Q: What does DFT (LDA) give for the CdPb₂SeTe₂(110) surface (C2/m, No. 12) (4.2 Å slab)?
A: The electron affinity is 3.71 eV.

Q: What does HSE12s give for the VSi₂O₆(001) surface (C2/c, No. 15) (5.0 Å slab) (remark: doubtful: this k-mesh is coarse for a metal)?
A: The ionization potential is 8.26 eV.

Task: estimate the DFT-HSE06 result for S_Sn⁰ in SnPbS₂ (R-3m, No. 166) (32-atom host supercell).
Answer: calculated widest gap near the Fermi level 0.532 eV and calculated gap between filled and empty levels 0.000 eV
Measurements on undoped SnPbS2 (Pnma) find an optical gap of 1.05 eV.

Q: What does SOGGA give for the Zn₅Zr₄Hf(110) surface (P4/mmm, No. 123) (9.3 Å slab)?
A: The calculated band gap is 0.00 eV.

Q: What does DFT-HSE06 give for FeLiSi₂O₆ pyroxene (C2/c, No. 15) (remark: not the ground state)?
A: The largest spin moment on one atom is 4.157 μB.

Q: What does DFT-r2SCAN give for Sn₇Fe₂La₃ (P2/m, No. 10)?
A: The density of states within about 0.4 eV of the Fermi level is 0.574 states/eV per atom, the spin polarisation near the Fermi level is -38.72 % and the largest spin moment on one atom is 2.125 μB.

Q: What does DFT-HSE06 give for the B8 aluminum monophosphide(10-10) surface (9.3 Å slab)?
A: The calculated band gap is 0.00 eV.
As measured, bulk AlP (F-43m) has a band gap of 2.42 eV (298 K).

Task: estimate the DFT-PBEsol result for the Al₂Ru₃TaTi₄(110) surface (P4mm, No. 99) (4.3 Å slab).
Answer: calculated band gap 0.00 eV

Q: What does DFT-PBEsol give for the Ni₃Fe₇(100) surface (C2/m, No. 12) (6.3 Å slab)?
A: The density of states within about 0.2 eV of the Fermi level is 1.214 states/eV per atom and the largest spin moment on one atom is 2.924 μB.

Task: estimate the PBEsol+SOC result for V_La⁰ in YLaCN₂O₂ (P3m1, No. 156) (28-atom host supercell).
Answer: net spin moment of the cell 2.988 μB, largest spin moment on one atom 0.555 μB and largest orbital moment on one atom, in size 0.003 μB

Q: What does DFT-PBEsol give for Pd₄CaP₂ (P4₂/mnm, No. 136)?
A: The density of states within about 0.4 eV of the Fermi level is 0.499 states/eV per atom.

Q: What does DFT-r2SCAN give for Y₆P₃TeSe₂ (P-1, No. 2)?
A: The density of states within about 0.4 eV of the Fermi level is 0.321 states/eV per atom.

Q: What does r2SCAN+rVV10 give for PbHfO3 (P-1)?
A: The calculated widest gap near the Fermi level is 2.514 eV and the calculated gap between filled and empty levels is 2.514 eV.
When PbHfO3 (perovskite, Pbam) is measured, the band gap is 3.4 eV (optical measurement).

Task: estimate the HISS result for SnAg₂Te₃ (Cmc2₁, No. 36).
Answer: electron effective mass 0.11 m_e

Q: What does MACE-MPA-0 (machine-learned potential) give for Mn₅Ti₃ (Im-3m, No. 229)?
A: The formation energy is -0.21 eV/atom.

Task: estimate the r2SCAN+D3(BJ)+SOC result for the (010) surface of Hf2N (Pnnm) (10.9 Å film).
Answer: calculated band gap 0.00 eV